Relaxed structures from a DFT study of Bi on S's site in HfS2 (P-3m1)

They can include metastable forms and reference structures, such as a clean host or a free molecule. Learned potentials proposed many of the starting structures, and made any amorphous part.

A periodic cell (BiHf36S71, charge +3), relaxed in r2SCAN+rVV10:
108
Lattice="10.8913 -6.2881 -5.8801 0 12.5762 -5.8801 10.8913 6.2881 5.8801" pbc="T T T"
S 10.928 -2.023 -7.494
S 8.993 1.103 -7.332
S 12.704 1.113 -7.332
S 14.439 4.24 -7.31
S 7.198 4.254 -7.267
S 10.82 4.272 -7.257
S 5.411 7.383 -7.264
S 16.266 7.402 -7.31
S 3.567 10.526 -7.275
S 14.429 10.522 -7.257
S 18.103 10.47 -7.332
S 12.597 7.413 -7.235
S 7.258 10.494 -7.214
S 9.024 7.375 -7.148
S 10.846 10.527 -7.147
Hf 10.876 0.094 -6.012
Hf 9.013 3.191 -5.851
Hf 12.639 3.204 -5.862
Hf 16.28 3.206 -5.887
Hf 14.467 6.333 -5.892
Hf 18.081 6.326 -5.886
Hf 16.263 9.48 -5.861
Hf 14.503 0.094 -5.822
Hf 7.168 6.303 -5.779
Hf 1.784 9.44 -5.822
Hf 19.886 9.424 -5.823
Hf 5.381 9.485 -5.841
Hf 10.839 12.667 -5.775
Hf 10.85 6.31 -5.732
Hf 12.68 9.479 -5.731
Hf 9.004 9.492 -5.612
S 9.033 -1.177 -4.694
S 12.579 -1.072 -4.513
S 10.828 2.072 -4.464
S 16.269 5.292 -4.454
S 1.674 11.636 -4.482
S 16.34 11.614 -4.463
S 19.936 11.67 -4.509
S 7.193 2.091 -4.446
S 14.458 2.15 -4.42
S 9.003 5.243 -4.367
S 5.348 5.274 -4.395
S 12.688 5.263 -4.395
S 3.565 8.433 -4.402
S 14.505 8.408 -4.393
S 18.085 8.432 -4.42
S 5.356 11.592 -4.415
S 12.676 11.608 -4.364
S 7.156 8.412 -4.34
S 10.855 8.419 -4.302
S 9.008 11.625 -4.334
Bi 9.725 -3.504 -3.563
S 17.89 4.356 -1.672
S 19.931 1.002 -1.614
S 3.644 4.281 -1.481
S 10.833 16.73 -1.481
S 1.722 1.111 -1.439
S 5.396 1.098 -1.402
S 9.028 1.073 -1.383
S 12.63 1.089 -1.38
S 16.259 1.109 -1.446
S 7.181 4.23 -1.413
S 10.826 4.231 -1.418
S 14.407 4.272 -1.444
S 5.373 7.375 -1.418
S 8.999 7.375 -1.43
S 12.639 7.389 -1.421
S 16.223 7.415 -1.446
S 7.189 10.534 -1.444
S 10.83 10.545 -1.432
S 14.466 10.536 -1.42
S 9.019 13.688 -1.416
S 12.644 13.69 -1.417
Hf 19.782 3.266 -0.686
Hf 1.899 3.276 -0.2
Hf 18.08 -0.015 -0.129
Hf 16.183 3.243 -0.076
Hf 18.002 6.393 -0.077
Hf 7.195 0.048 0.041
Hf 14.461 0.049 0.033
Hf 3.572 0.057 0.012
Hf 9.01 3.197 0.006
Hf 12.625 3.201 0.032
Hf 7.202 6.339 0.019
Hf 10.812 6.343 0.005
Hf 14.412 6.366 0.041
Hf 9.013 9.482 -0.016
Hf 12.63 9.493 0.005
Hf 16.259 9.495 0.029
Hf 10.832 12.618 0.019
Hf 14.452 12.626 0.005
Hf 5.429 3.181 0.057
S 18.255 2.219 1.186
S 3.476 2.188 1.407
S 14.503 2.176 1.436
S 9.007 5.286 1.443
S 16.296 5.279 1.404
S 7.194 8.443 1.427
S 10.818 8.439 1.426
S 9.004 11.577 1.427
S 12.645 11.583 1.444
S 7.197 2.147 1.478
S 10.824 2.183 1.488
S 5.38 5.286 1.472
S 12.631 5.3 1.46
S 14.445 8.442 1.46
S 10.824 14.721 1.471
Hf 10.825 6.167 5.68

A periodic cell (BiHf36S71, atomic moments summing to 0.8 μB), relaxed in r2SCAN+rVV10:
108
Lattice="10.8913 -6.2881 -5.8801 0 12.5762 -5.8801 10.8913 6.2881 5.8801" pbc="T T T"
Bi 10.877 8.312 -9.801
S 10.897 -2.049 -7.414
S 9.072 1.086 -7.341
S 12.709 1.08 -7.34
S 7.262 4.216 -7.308
S 10.893 4.238 -7.292
S 14.519 4.214 -7.307
S 5.464 7.331 -7.308
S 16.319 7.336 -7.308
S 3.651 10.463 -7.344
S 7.294 10.466 -7.289
S 14.49 10.467 -7.292
S 18.139 10.463 -7.341
S 9.086 7.346 -7.232
S 12.697 7.348 -7.233
S 10.892 10.473 -7.229
Hf 10.888 0.03 -5.907
Hf 9.075 3.16 -5.883
Hf 12.707 3.154 -5.884
Hf 5.449 9.43 -5.88
Hf 16.334 9.435 -5.881
Hf 7.251 12.575 -5.879
Hf 14.533 12.574 -5.879
Hf 7.251 6.286 -5.841
Hf 10.893 6.287 -5.786
Hf 14.532 6.288 -5.843
Hf 9.071 9.44 -5.784
Hf 12.714 9.442 -5.785
Hf 10.894 12.587 -5.842
S 9.084 -1.05 -4.516
S 12.69 -1.061 -4.51
S 7.263 2.096 -4.459
S 10.89 2.097 -4.456
S 14.518 2.09 -4.456
S 3.627 8.385 -4.458
S 18.155 8.39 -4.459
S 1.808 11.524 -4.517
S 5.426 11.534 -4.456
S 16.363 11.539 -4.457
S 19.983 11.532 -4.519
S 5.433 5.234 -4.438
S 9.061 5.227 -4.403
S 12.724 5.223 -4.406
S 16.349 5.234 -4.437
S 7.234 8.384 -4.404
S 10.893 8.389 -4.366
S 14.551 8.386 -4.405
S 9.061 11.559 -4.406
S 12.726 11.559 -4.405
S 1.832 1.04 -1.52
S 19.958 1.041 -1.519
S 3.665 4.22 -1.498
S 18.107 4.223 -1.496
S 12.716 13.6 -1.451
S 10.892 16.68 -1.509
S 5.455 1.048 -1.449
S 9.084 1.038 -1.418
S 12.702 1.037 -1.42
S 16.327 1.052 -1.449
S 7.254 4.186 -1.433
S 10.893 4.184 -1.435
S 14.521 4.192 -1.439
S 5.445 7.346 -1.443
S 9.072 7.331 -1.439
S 12.71 7.334 -1.443
S 16.33 7.351 -1.447
S 7.255 10.481 -1.439
S 10.893 10.474 -1.446
S 14.526 10.481 -1.441
S 9.069 13.6 -1.449
Hf 1.829 3.176 -0.17
Hf 19.958 3.183 -0.179
Hf 3.628 -0.016 -0.037
Hf 18.157 -0.011 -0.044
Hf 5.429 3.14 -0.007
Hf 9.073 3.145 0
Hf 12.714 3.143 -0.001
Hf 16.338 3.147 -0.007
Hf 3.613 6.291 -0.022
Hf 7.25 6.289 -0.007
Hf 10.894 6.287 -0.011
Hf 14.529 6.292 -0.01
Hf 18.163 6.295 -0.026
Hf 5.441 9.431 -0.006
Hf 9.074 9.434 -0.014
Hf 12.711 9.433 -0.014
Hf 16.338 9.43 -0.007
Hf 7.261 12.579 -0.007
Hf 10.895 12.57 -0.016
Hf 14.52 12.578 -0.008
Hf 9.079 15.709 -0.026
Hf 12.709 15.712 -0.03
S 3.56 2.102 1.377
S 7.241 2.102 1.428
S 10.894 2.114 1.446
S 14.538 2.098 1.432
S 18.22 2.111 1.367
S 5.426 5.237 1.418
S 9.074 5.245 1.423
S 12.711 5.242 1.424
S 16.351 5.241 1.418
S 7.261 8.385 1.424
S 10.892 8.384 1.416
S 14.521 8.383 1.426
S 9.077 11.528 1.421
S 12.706 11.525 1.423
S 10.894 14.671 1.411
Hf 10.898 6.224 5.69

A periodic cell (BiHf36S71, charge +2, atomic moments summing to 2.1 μB), relaxed in r2SCAN+rVV10:
108
Lattice="10.8913 -6.2881 -5.8801 0 12.5762 -5.8801 10.8913 6.2881 5.8801" pbc="T T T"
Bi 10.894 8.391 -9.644
S 10.895 -2.131 -7.319
S 9.069 1.051 -7.311
S 12.72 1.051 -7.31
S 7.265 4.195 -7.306
S 10.894 4.219 -7.284
S 14.523 4.196 -7.306
S 5.454 7.333 -7.306
S 16.334 7.333 -7.307
S 9.106 7.35 -7.261
S 12.682 7.35 -7.262
S 10.894 10.446 -7.26
S 3.632 10.468 -7.31
S 7.289 10.464 -7.284
S 14.499 10.464 -7.285
S 18.157 10.467 -7.311
Hf 10.894 0.018 -5.898
Hf 7.235 0.05 -5.851
Hf 14.553 0.05 -5.851
Hf 9.082 3.146 -5.879
Hf 12.706 3.146 -5.879
Hf 7.24 6.273 -5.864
Hf 14.548 6.273 -5.865
Hf 1.85 9.379 -5.85
Hf 5.453 9.431 -5.879
Hf 16.335 9.431 -5.88
Hf 19.938 9.379 -5.851
Hf 7.265 12.568 -5.879
Hf 14.523 12.569 -5.88
Hf 10.894 6.268 -5.77
Hf 9.063 9.438 -5.77
Hf 12.725 9.439 -5.77
S 9.078 -1.093 -4.492
S 12.71 -1.092 -4.492
S 1.782 11.546 -4.488
S 20.007 11.546 -4.489
S 7.263 2.104 -4.43
S 10.894 2.078 -4.445
S 14.526 2.105 -4.429
S 5.446 5.236 -4.435
S 9.055 5.227 -4.416
S 12.734 5.227 -4.416
S 16.342 5.237 -4.436
S 3.643 8.375 -4.429
S 7.241 8.366 -4.415
S 10.894 8.381 -4.368
S 14.547 8.366 -4.416
S 18.145 8.375 -4.43
S 5.435 11.533 -4.444
S 16.353 11.533 -4.445
S 9.081 11.551 -4.415
S 12.707 11.551 -4.415
S 3.73 4.245 -1.497
S 18.058 4.245 -1.498
S 10.894 16.658 -1.495
S 9.082 1.041 -1.426
S 12.706 1.041 -1.426
S 1.791 1.061 -1.438
S 5.457 1.053 -1.429
S 16.331 1.053 -1.43
S 19.997 1.061 -1.438
S 7.271 4.194 -1.426
S 10.894 4.193 -1.434
S 14.518 4.195 -1.427
S 5.457 7.337 -1.425
S 9.077 7.333 -1.427
S 12.712 7.333 -1.427
S 16.331 7.337 -1.426
S 7.267 10.476 -1.433
S 10.894 10.481 -1.425
S 14.522 10.476 -1.433
S 9.081 13.613 -1.425
S 12.707 13.613 -1.424
Hf 1.979 3.234 -0.193
Hf 19.81 3.234 -0.194
Hf 3.65 -0.012 -0.016
Hf 10.894 0.023 0.015
Hf 18.138 -0.012 -0.017
Hf 5.508 3.14 0.029
Hf 9.089 3.149 0.001
Hf 12.699 3.15 0
Hf 16.28 3.14 0.029
Hf 7.278 6.294 0.021
Hf 10.894 6.292 0.005
Hf 14.51 6.293 0.021
Hf 5.461 9.434 0
Hf 9.085 9.427 0.006
Hf 12.704 9.427 0.006
Hf 16.328 9.433 0
Hf 7.266 12.561 0
Hf 10.894 12.558 0.023
Hf 14.522 12.561 0
S 3.596 2.114 1.391
S 10.895 2.096 1.442
S 18.192 2.115 1.39
S 5.451 5.239 1.447
S 9.086 5.235 1.444
S 12.703 5.235 1.444
S 16.337 5.238 1.446
S 7.265 8.387 1.445
S 10.894 8.381 1.441
S 14.523 8.387 1.445
S 9.073 11.521 1.446
S 12.715 11.521 1.446
S 10.894 14.668 1.447
S 7.274 2.089 1.451
S 14.515 2.089 1.45
Hf 10.894 6.099 5.69

A periodic cell (BiHf36S71, charge +5), relaxed in r2SCAN+rVV10:
108
Lattice="10.8913 -6.2881 -5.8801 0 12.5762 -5.8801 10.8913 6.2881 5.8801" pbc="T T T"
Bi 9.177 9.368 -8.81
S 10.878 -2.122 -7.383
S 9.014 1.082 -7.324
S 12.718 1.078 -7.32
S 14.469 4.204 -7.311
S 16.295 7.364 -7.31
S 18.126 10.445 -7.322
S 3.61 10.459 -7.291
S 7.209 4.254 -7.238
S 10.846 4.257 -7.241
S 5.444 7.332 -7.243
S 12.604 7.389 -7.209
S 7.359 10.42 -7.209
S 14.437 10.478 -7.242
S 9.034 7.366 -7.038
S 10.839 10.492 -7.036
Hf 10.903 0.065 -5.988
Hf 12.669 3.164 -5.86
Hf 16.306 3.178 -5.867
Hf 14.503 6.292 -5.905
Hf 18.1 6.287 -5.865
Hf 16.295 9.444 -5.862
Hf 14.53 0.091 -5.788
Hf 9.034 3.164 -5.849
Hf 1.798 9.379 -5.841
Hf 5.338 9.386 -5.813
Hf 19.887 9.367 -5.787
Hf 14.479 12.593 -5.849
Hf 7.148 6.243 -5.697
Hf 10.924 6.245 -5.687
Hf 12.755 9.416 -5.686
Hf 10.867 12.684 -5.695
Hf 9.057 9.436 -5.346
S 8.979 -1.121 -4.688
S 12.616 -1.138 -4.522
S 10.85 2.044 -4.453
S 5.423 11.536 -4.476
S 1.704 11.587 -4.523
S 16.356 11.578 -4.454
S 19.996 11.64 -4.524
S 7.196 2.085 -4.437
S 14.474 2.126 -4.394
S 5.332 5.232 -4.362
S 9.029 5.224 -4.352
S 12.733 5.217 -4.371
S 16.277 5.266 -4.441
S 3.574 8.38 -4.397
S 14.55 8.36 -4.371
S 18.095 8.399 -4.394
S 12.694 11.567 -4.35
S 7.126 8.381 -4.265
S 9.008 11.633 -4.259
S 10.931 8.355 -4.213
S 17.862 4.352 -1.705
S 19.977 1.062 -1.504
S 3.727 4.293 -1.526
S 14.386 4.259 -1.46
S 16.204 7.409 -1.461
S 10.845 16.62 -1.527
S 9.074 1.039 -1.363
S 12.621 1.05 -1.356
S 1.73 1.092 -1.43
S 5.451 1.066 -1.407
S 16.271 1.074 -1.446
S 7.221 4.222 -1.416
S 10.841 4.225 -1.423
S 5.391 7.346 -1.396
S 9.018 7.36 -1.403
S 12.637 7.369 -1.407
S 7.21 10.503 -1.419
S 10.836 10.508 -1.402
S 14.461 10.496 -1.423
S 12.653 13.631 -1.417
S 9.034 13.654 -1.392
Hf 19.64 3.326 -0.597
Hf 2.018 3.29 -0.268
Hf 18.097 -0.054 -0.108
Hf 16.118 3.212 -0.083
Hf 17.975 6.436 -0.081
Hf 3.604 0.008 -0.032
Hf 5.474 3.175 0.042
Hf 9.047 3.21 -0.003
Hf 12.622 3.187 0.027
Hf 7.227 6.329 0.044
Hf 10.826 6.332 0.035
Hf 14.406 6.348 0.05
Hf 9.024 9.455 0.027
Hf 12.629 9.454 0.036
Hf 16.25 9.473 0.025
Hf 10.834 12.572 0.046
Hf 14.441 12.557 -0.003
Hf 7.247 0.105 0.071
S 18.163 2.203 1.196
S 14.495 2.147 1.443
S 3.516 2.15 1.36
S 16.298 5.254 1.389
S 7.229 2.136 1.486
S 10.836 2.188 1.519
S 5.403 5.248 1.48
S 9.026 5.258 1.467
S 12.642 5.268 1.474
S 7.205 8.413 1.463
S 10.83 8.411 1.467
S 14.46 8.415 1.475
S 9.016 11.551 1.464
S 12.66 11.55 1.47
S 10.858 14.693 1.48
Hf 10.862 6.026 5.608

A periodic cell (BiHf36S71, charge +4, atomic moments summing to 0.6 μB), relaxed in r2SCAN+rVV10:
108
Lattice="10.8913 -6.2881 -5.8801 0 12.5762 -5.8801 10.8913 6.2881 5.8801" pbc="T T T"
S 10.93 -2.103 -7.399
S 9.04 1.064 -7.3
S 12.736 1.071 -7.308
S 14.49 4.198 -7.298
S 16.315 7.362 -7.297
S 18.152 10.442 -7.305
S 3.619 10.482 -7.26
S 7.234 4.229 -7.246
S 10.869 4.237 -7.238
S 5.451 7.344 -7.245
S 12.639 7.375 -7.219
S 7.327 10.442 -7.178
S 14.47 10.475 -7.238
S 9.07 7.355 -7.121
S 10.872 10.476 -7.12
Hf 10.926 0.053 -5.968
Hf 16.326 3.17 -5.86
Hf 14.522 6.287 -5.888
Hf 18.125 6.283 -5.861
Hf 3.613 12.593 -5.856
Hf 14.552 0.078 -5.791
Hf 5.39 3.177 -5.843
Hf 9.054 3.16 -5.84
Hf 12.691 3.16 -5.849
Hf 1.835 9.383 -5.802
Hf 5.413 9.439 -5.82
Hf 16.315 9.441 -5.849
Hf 19.922 9.364 -5.789
Hf 7.237 12.601 -5.82
Hf 14.496 12.584 -5.839
Hf 7.178 6.259 -5.748
Hf 10.925 6.259 -5.703
Hf 12.748 9.417 -5.701
Hf 10.876 12.661 -5.747
Hf 9.037 9.455 -5.5
S 9.044 -1.174 -4.64
S 12.64 -1.122 -4.492
S 1.717 11.585 -4.472
S 19.998 11.622 -4.492
S 10.869 2.046 -4.444
S 7.226 2.078 -4.423
S 14.501 2.119 -4.388
S 5.382 5.238 -4.372
S 9.045 5.231 -4.366
S 12.742 5.222 -4.374
S 16.307 5.257 -4.431
S 3.612 8.386 -4.381
S 14.557 8.362 -4.374
S 18.123 8.391 -4.391
S 5.403 11.551 -4.407
S 12.697 11.558 -4.363
S 16.369 11.573 -4.442
S 7.18 8.366 -4.296
S 10.912 8.371 -4.269
S 9.05 11.607 -4.296
Bi 9.629 -3.463 -3.274
S 17.915 4.328 -1.655
S 19.99 1.019 -1.519
S 3.727 4.268 -1.486
S 10.876 16.646 -1.488
S 9.072 1.035 -1.365
S 1.747 1.085 -1.401
S 5.442 1.054 -1.388
S 12.661 1.051 -1.366
S 16.303 1.071 -1.417
S 7.23 4.203 -1.396
S 10.861 4.206 -1.406
S 14.438 4.242 -1.43
S 5.418 7.34 -1.392
S 9.044 7.346 -1.407
S 12.673 7.356 -1.4
S 16.254 7.384 -1.43
S 7.235 10.493 -1.415
S 10.866 10.504 -1.407
S 14.492 10.498 -1.408
S 9.062 13.643 -1.392
S 12.68 13.642 -1.4
Hf 19.733 3.28 -0.588
Hf 2.013 3.271 -0.213
Hf 10.876 18.629 -0.216
Hf 18.123 -0.056 -0.086
Hf 9.052 3.175 0.019
Hf 12.652 3.174 0.038
Hf 16.18 3.202 -0.043
Hf 7.255 6.314 0.048
Hf 10.851 6.316 0.032
Hf 18.025 6.395 -0.043
Hf 9.059 9.443 0.02
Hf 12.66 9.454 0.034
Hf 14.479 12.579 0.019
Hf 5.493 3.143 0.076
Hf 14.439 6.337 0.065
Hf 10.868 12.567 0.051
S 18.244 2.189 1.239
S 3.531 2.155 1.415
S 16.324 5.248 1.422
S 7.249 2.11 1.5
S 14.521 2.133 1.457
S 10.864 2.151 1.509
S 5.427 5.249 1.488
S 9.053 5.249 1.472
S 12.668 5.259 1.482
S 7.236 8.41 1.461
S 10.861 8.4 1.464
S 14.484 8.409 1.483
S 9.042 11.538 1.462
S 12.687 11.542 1.476
S 10.874 14.677 1.495

A periodic cell (BiHf18S35, charge +3), relaxed in r2SCAN+rVV10 with forces of up to 0.12 eV/Å left:
54
Lattice="10.8913 0 0 5.4457 9.4321 0 0 0 11.7602" pbc="T T T"
Hf 7.349 6.315 0.136
S 3.551 2.171 1.224
S 12.744 5.12 1.201
S 7.374 2.135 1.393
S 5.48 5.242 1.436
S 9.204 5.188 1.397
S 10.926 8.38 1.351
S 14.623 8.43 1.389
S 7.299 8.488 1.399
Bi 12.064 2.785 2.469
S 5.294 1.034 4.435
S 8.962 7.325 4.45
S 12.572 7.295 4.426
S 1.659 0.997 4.546
S 8.983 1.044 4.477
S 3.445 4.139 4.497
S 7.145 4.159 4.465
S 10.739 4.152 4.529
S 5.314 7.333 4.463
Hf 12.577 9.41 5.818
Hf 5.322 3.132 5.878
Hf 7.136 6.269 5.874
Hf 10.759 6.31 5.903
Hf 14.403 6.271 5.869
Hf 8.992 9.38 5.922
Hf 8.891 3.107 5.982
Hf 16.16 9.368 5.992
Hf 12.594 3.133 6.117
S 7.099 2.044 7.333
S 5.323 5.229 7.306
S 8.953 5.235 7.328
S 14.342 8.347 7.34
S 7.146 8.358 7.339
S 10.793 8.37 7.332
S 3.542 2.05 7.373
S 10.74 2.06 7.396
S 12.577 5.267 7.364
S 3.875 4.311 10.129
S 1.84 0.978 10.173
S 10.858 4.219 10.163
S 5.515 1.087 10.295
S 9.166 1.077 10.309
S 7.306 4.258 10.296
S 5.554 7.315 10.287
S 9.062 7.317 10.274
S 12.788 7.353 10.292
Hf 1.99 3.229 11.133
Hf 9.054 3.214 11.604
Hf 10.92 6.338 11.62
Hf 5.512 9.347 11.608
Hf 9.152 9.411 11.633
Hf 7.327 0.026 11.739
Hf 5.545 3.175 11.723
Hf 3.732 6.338 11.719

A periodic cell (BiHf36S71, charge +3), relaxed in r2SCAN+rVV10:
108
Lattice="10.8913 -6.2881 -5.8801 0 12.5762 -5.8801 10.8913 6.2881 5.8801" pbc="T T T"
S 10.846 -2.064 -7.483
S 9.07 1.08 -7.324
S 12.778 1.064 -7.32
S 7.328 4.206 -7.301
S 14.577 4.22 -7.258
S 16.364 7.349 -7.258
S 5.511 7.357 -7.301
S 3.674 10.431 -7.322
S 18.204 10.489 -7.272
S 10.953 4.233 -7.247
S 9.183 7.381 -7.226
S 7.346 10.484 -7.244
S 14.515 10.458 -7.206
S 12.75 7.339 -7.142
S 10.931 10.49 -7.135
Hf 10.893 0.053 -6.004
Hf 5.495 3.166 -5.877
Hf 9.13 3.168 -5.853
Hf 3.693 6.289 -5.877
Hf 7.314 6.298 -5.881
Hf 5.512 9.435 -5.852
Hf 18.21 12.589 -5.857
Hf 7.279 0.056 -5.809
Hf 12.763 3.155 -5.842
Hf 14.611 6.27 -5.772
Hf 1.888 9.386 -5.816
Hf 19.985 9.408 -5.814
Hf 16.393 9.45 -5.835
Hf 7.315 12.59 -5.838
Hf 10.936 12.63 -5.766
Hf 14.582 12.585 -5.829
Hf 10.926 6.271 -5.723
Hf 9.096 9.443 -5.718
Hf 12.773 9.454 -5.6
S 12.744 -1.211 -4.69
S 9.197 -1.113 -4.498
S 10.944 2.034 -4.46
S 1.836 11.631 -4.499
S 5.436 11.572 -4.456
S 20.101 11.596 -4.466
S 7.315 2.11 -4.408
S 14.586 2.054 -4.44
S 9.09 5.226 -4.383
S 12.777 5.209 -4.362
S 16.425 5.239 -4.384
S 5.508 5.255 -4.446
S 3.687 8.394 -4.41
S 7.273 8.37 -4.381
S 18.206 8.391 -4.398
S 9.1 11.574 -4.354
S 16.421 11.554 -4.407
S 10.922 8.38 -4.294
S 14.621 8.376 -4.331
S 12.768 11.586 -4.324
Bi 12.055 -3.532 -3.547
S 3.885 4.315 -1.665
S 1.842 0.965 -1.601
S 18.131 4.241 -1.469
S 10.941 16.696 -1.473
S 12.748 1.035 -1.372
S 5.514 1.073 -1.435
S 9.148 1.052 -1.371
S 16.386 1.059 -1.388
S 20.05 1.078 -1.431
S 7.369 4.232 -1.434
S 10.948 4.197 -1.413
S 14.592 4.191 -1.402
S 9.136 7.35 -1.414
S 12.774 7.34 -1.421
S 16.405 7.332 -1.406
S 5.553 7.379 -1.436
S 7.312 10.498 -1.414
S 10.945 10.507 -1.422
S 14.586 10.497 -1.433
S 9.131 13.654 -1.405
S 12.756 13.652 -1.408
Hf 1.995 3.228 -0.672
Hf 19.878 3.24 -0.186
Hf 3.693 -0.054 -0.118
Hf 5.591 3.206 -0.066
Hf 3.776 6.356 -0.07
Hf 9.153 3.165 0.041
Hf 12.76 3.161 0.016
Hf 10.961 6.305 0.014
Hf 14.57 6.301 0.029
Hf 12.762 9.445 -0.006
Hf 5.519 9.463 0.036
Hf 9.144 9.452 0.012
Hf 7.32 12.585 0.012
Hf 10.946 12.58 0.028
Hf 16.347 3.144 0.067
Hf 7.364 6.327 0.051
S 3.521 2.181 1.199
S 7.273 2.142 1.445
S 18.298 2.145 1.418
S 5.479 5.241 1.413
S 10.956 8.401 1.436
S 14.58 8.405 1.438
S 12.773 11.538 1.438
S 10.951 2.142 1.499
S 14.575 2.108 1.485
S 12.764 5.249 1.453
S 9.144 5.26 1.471
S 16.397 5.252 1.478
S 7.329 8.404 1.468
S 9.13 11.543 1.451
S 10.946 14.687 1.475
Hf 10.944 6.13 5.693

A periodic cell (BiHf18S35, charge +3), relaxed in r2SCAN+rVV10 with forces of up to 0.14 eV/Å left:
54
Lattice="10.8913 0 0 5.4457 9.4321 0 0 0 11.7602" pbc="T T T"
Hf 5.492 3.053 0.095
Hf 3.682 6.249 0.103
Hf 7.294 6.249 0.111
S 3.566 2.067 1.39
S 7.426 2.054 1.395
S 12.706 5.037 1.382
S 9.152 5.073 1.385
S 10.937 8.314 1.411
S 5.487 5.158 1.507
S 7.335 8.332 1.456
S 14.513 8.325 1.459
Bi 10.83 1.85 2.436
S 5.421 1.127 4.373
S 1.695 1.19 4.367
S 9.123 1.166 4.388
S 3.576 4.253 4.44
S 7.266 4.253 4.441
S 5.416 7.446 4.436
S 9.046 7.399 4.381
S 12.683 7.406 4.384
S 10.865 4.27 4.5
Hf 3.654 0.043 5.8
Hf 7.183 0.04 5.814
Hf 5.419 3.232 5.839
Hf 7.225 6.361 5.828
Hf 10.866 6.378 5.816
Hf 14.501 6.359 5.831
Hf 10.857 0.036 5.985
Hf 9.045 3.29 5.984
Hf 12.681 3.293 5.984
S 3.597 2.119 7.257
S 7.238 2.122 7.262
S 10.867 2.16 7.349
S 5.415 5.316 7.278
S 9.054 5.379 7.319
S 12.671 5.378 7.319
S 7.284 8.48 7.277
S 10.857 8.483 7.262
S 14.446 8.471 7.286
S 3.809 4.19 10.243
S 7.173 4.189 10.249
S 1.789 0.978 10.35
S 5.488 1.016 10.34
S 9.178 0.985 10.346
S 10.929 4.085 10.297
S 12.782 7.246 10.325
S 9.089 7.253 10.326
S 5.486 7.184 10.369
Hf 2.059 3.196 11.466
Hf 8.927 3.204 11.485
Hf 10.929 6.231 11.734
Hf 5.481 9.253 11.692
Hf 9.125 9.335 11.733
Hf 12.733 9.33 11.708

A periodic cell (BiHf36S71, charge +3), relaxed in r2SCAN+rVV10:
108
Lattice="10.8913 -6.2881 -5.8801 0 12.5762 -5.8801 10.8913 6.2881 5.8801" pbc="T T T"
Bi 10.911 8.312 -9.255
S 10.931 -2.188 -7.345
S 9.096 0.981 -7.264
S 12.762 0.98 -7.264
S 7.305 4.137 -7.285
S 14.551 4.137 -7.292
S 10.928 4.168 -7.259
S 5.491 7.299 -7.288
S 16.366 7.302 -7.295
S 9.184 7.362 -7.304
S 12.665 7.37 -7.313
S 3.666 10.422 -7.268
S 18.195 10.424 -7.27
S 7.344 10.439 -7.216
S 14.515 10.442 -7.219
S 10.927 10.512 -7.089
Hf 10.93 -0.057 -5.881
Hf 5.465 3.094 -5.86
Hf 9.123 3.09 -5.852
Hf 12.736 3.091 -5.856
Hf 3.646 6.245 -5.864
Hf 7.238 6.208 -5.857
Hf 14.618 6.21 -5.868
Hf 3.676 12.505 -5.858
Hf 18.184 12.506 -5.861
Hf 7.267 0.007 -5.786
Hf 14.592 0.009 -5.786
Hf 10.93 6.226 -5.751
Hf 1.864 9.357 -5.803
Hf 5.488 9.389 -5.834
Hf 16.369 9.39 -5.839
Hf 19.995 9.358 -5.804
Hf 7.29 12.546 -5.813
Hf 14.568 12.545 -5.813
Hf 9.111 9.468 -5.67
Hf 12.745 9.469 -5.676
Hf 10.931 12.607 -5.709
S 9.149 -1.265 -4.497
S 12.71 -1.26 -4.492
S 10.931 2.008 -4.422
S 7.308 2.053 -4.389
S 14.552 2.056 -4.392
S 5.496 5.195 -4.424
S 9.088 5.204 -4.422
S 12.773 5.204 -4.426
S 16.358 5.197 -4.432
S 3.682 8.321 -4.397
S 7.296 8.29 -4.403
S 14.562 8.289 -4.41
S 18.174 8.321 -4.402
S 1.837 11.508 -4.418
S 5.459 11.486 -4.397
S 16.399 11.485 -4.399
S 20.019 11.508 -4.418
S 10.93 8.315 -4.328
S 9.082 11.536 -4.299
S 12.777 11.535 -4.299
S 3.808 4.212 -1.509
S 18.048 4.212 -1.514
S 1.823 0.971 -1.431
S 5.493 1.02 -1.367
S 16.364 1.02 -1.367
S 20.035 0.969 -1.437
S 10.93 4.146 -1.368
S 7.298 4.15 -1.362
S 14.562 4.151 -1.361
S 5.474 7.265 -1.382
S 9.105 7.281 -1.381
S 12.755 7.282 -1.379
S 16.382 7.265 -1.379
S 7.295 10.424 -1.41
S 10.929 10.44 -1.39
S 14.564 10.424 -1.405
S 9.121 13.582 -1.391
S 12.738 13.582 -1.389
S 10.93 16.654 -1.404
S 9.136 1.015 -1.326
S 12.723 1.016 -1.326
Hf 2.055 3.179 -0.299
Hf 19.803 3.178 -0.311
Hf 10.929 18.705 -0.07
Hf 5.501 9.385 0.014
Hf 9.116 9.387 0.034
Hf 12.74 9.387 0.037
Hf 7.318 12.534 0.011
Hf 5.55 3.099 0.094
Hf 9.125 3.124 0.079
Hf 12.732 3.124 0.082
Hf 16.307 3.099 0.093
Hf 7.314 6.253 0.081
Hf 10.93 6.259 0.057
Hf 14.543 6.253 0.084
Hf 10.929 12.52 0.059
S 3.539 2.09 1.403
S 18.326 2.092 1.402
S 7.289 2.063 1.525
S 14.571 2.062 1.525
S 5.473 5.195 1.508
S 9.117 5.215 1.508
S 12.741 5.215 1.511
S 16.386 5.193 1.508
S 7.287 8.36 1.482
S 10.928 8.352 1.476
S 14.568 8.357 1.486
S 9.098 11.484 1.472
S 12.757 11.483 1.475
S 10.929 14.62 1.499
S 10.929 2.119 1.562
